We ran rSCAN on Fe substituting for Ni in NiO (space group R-3m) (1 in 14) and found that its net spin magnetization integrated over the cell is 2.001 Bohr magnetons and its highest spin moment of any atom is 3.532 Bohr magnetons.
We ran rev-vdW-DF2 on a (010) slab of Sn5Sb (space group No. 8) (12.1 Å thick layer) (remark: doubtful: it includes the strain energy of another functional's geometry) and found that its specific surface energy is 0.44 J/m^2.
When a sheet of InS (space group P63/mmc) (1 layer) is calculated with PBEsol+D3, the VBM depth below vacuum is 6.41 eV.
When a neutral v_O center (site 1 of 4) in Ba2LaCu2TlO7 (space group No. 25) (relative to the pure elements, supercell of 26 atoms) is calculated with PBEsol, the formation energy E_f is 2.87 eV.
When the (100) surface of LaNi2P2 (space group I4/mmm) (4.0 Å film) is calculated with LDA, the work function φ is 3.77 eV.
We ran PBE on Cs2Au2Br3Cl3 (space group No. 42) and found that its electron band mass is 0.31 m0.
When Li5CuCl6 (space group No. 156) is calculated with LDA, the calculated largest energy gap near the Fermi level is 1.999 eV and the calculated energy of the lowest unoccupied state relative to the highest occupied state is 1.999 eV.
When sodium tetraselenophosphate (Na3PSe4) (space group No. 114) is calculated with PBE, the softest optical mode frequency at q = 0 (negative if unstable) is 20.38 cm-1.
We ran MACE-MPA-0 (machine-learned potential) on LiInO2 (space group R-3m) and found that its bulk modulus B_0 is 94 GPa.
When NaAgPtH4 (space group No. 119) is calculated with MACE-MPA-0 (machine-learned potential), the ΔH_f is -0.19 eV/atom.
We ran PBE on the (0001) surface of Pt2Ga3 (space group P-3m1) (5.2 Å film) (remark: doubtful: it includes the strain energy of another functional's geometry) and found that its specific surface energy is 0.98 J/m^2.
We ran r2SCAN on Cd2SO (space group P4/mmm) and found that its bulk modulus B_0 is 103 GPa.
We ran LDA on a neutral O interstitial in NaLi3S2 (space group Fd-3m) (24-atom cell) and found that its net spin magnetization integrated over the cell is 2 Bohr magnetons and its highest spin moment of any atom is 0.310 Bohr magnetons.
When the (10-10) surface of Hf2ZrC3 (space group P-3m1) (5.7 Å film) is calculated with optB88-vdW, the work function φ is 4.31 eV.
As measured, bulk Ba2YNbO6 (Fm-3m) has a band gap of 3.8 eV (powder, diffuse reflectance). When a (110) slab of double perovskite BYNO (8.9 Å thick layer) is calculated with HSE06@PBE, the calculated E_g is 3.79 eV.
We ran r2SCAN on ZrNbN2 (space group No. 187) and found that its V/N is 11.3 A^3/atom.
Measurements on AlAs (F-43m) find a volume of 22.67 Å³/atom (diffraction). We ran r²SCAN+D3(BJ) on NaCl-type aluminum arsenide and found that its V/N is 18.0 A^3/atom.
We ran PW91 on a neutral Se-on-Pb antisite in MgPbSeTe (space group R3m) (28-atom cell, from the pure elements) (remark: doubtful: it includes the strain energy of another functional's geometry) and found that its formation energy E_f is 2.01 eV.
When the (100) surface of CsAuO (space group Cmcm) (11.6 Å film) is calculated with PBE, the VBM depth below vacuum is 2.79 eV.
We ran r²SCAN+D3(BJ) on Bi3SbSe3Te3 (space group No. 8) and found that its ΔH_f is -0.31 eV/atom.
We ran rev-vdW-DF2 on an ultrathin sheet of NbWS4 (space group No. 8) (1 ML) and found that its cleaving energy is 0.42 J/m^2.
We ran PBEsol on a N_O center (site 1 of 4) in zirconium titanate (ZrTiO4) (space group No. 12) (site fraction 1/24) and found that its net spin magnetization integrated over the cell is 1 Bohr magnetons and its highest spin moment of any atom is 0.459 Bohr magnetons.
We ran PBEsol on a neutral In_Sb center (next to 3 Al and 1 In) in InAl2Sb3 (space group No. 156) (simulation box of 24 atoms) and found that its mean outward NN displacement Δr around the defect is 0.000 angstrom and its maximum displacement of a host atom from its unrelaxed position is 0.114 angstrom.
We ran PET-OMat-S (machine-learned potential) on a (110) slab of L21 NbNi2Al (8.4 Å thick layer) and found that its specific surface energy is 1.89 J/m^2.
We ran PBEsol on Si7P (space group No. 166) (distant dopant pair) and found that its minimum distance between the two phosphorus atoms is 4.458 angstrom.
We ran r2SCAN on In3GaSb4 (space group No. 215) and found that its highest Gamma-point phonon wavenumber of the calculated cell is 191.7 cm-1 and its formation energy referenced to the F-43m phases of InSb and GaSb is 12.55 meV per atom.
When a (100) slab of BaSrHfZrO6 (space group No. 82) (8.8 Å thick layer) is calculated with PBE, the average nearest-neighbor distance is 2.138 angstrom, the z_max − z_min of the slab's atomic positions is 7.899 angstrom and the shortest interatomic distance is 1.931 angstrom.
We ran r2SCAN on the (110) surface of Fe2Ni (space group Cmme) (5.8 Å film) and found that its density of states N(E) averaged over approximately E_F ± 0.2 eV is 0.771 states/eV per atom, its degree of spin polarisation around E_F is -63.96 % and its highest spin moment of any atom is 3.040 Bohr magnetons.
We ran r2SCAN on In2Ga3BAl2P8 (space group Pm) and found that its calculated density is 3.823 g/cm3, its average nearest-neighbor distance is 2.297 angstrom, its cell parameter a is 7.699 angstrom, its lattice parameter b is 3.845 angstrom, its c lattice constant is 11.67 angstrom and its β angle of the conventional unit cell is 109.2 deg.
When TiMoRe2 (space group No. 225) is calculated with PBEsol, the density of states N(E) averaged over approximately E_F ± 0.2 eV is 0.396 states/eV per atom and the average electron speed at the Fermi level is 4.124 10⁵ m/s.
We ran r2SCAN on the (001) surface of TiSiGe (space group P2/c) (12.0 Å film) and found that its calculated E_g is 0.00 eV.
When an ultrathin sheet of Al3In2GaSe6 is calculated with r2SCAN (remark: doubtful), the electron affinity is 3.62 eV.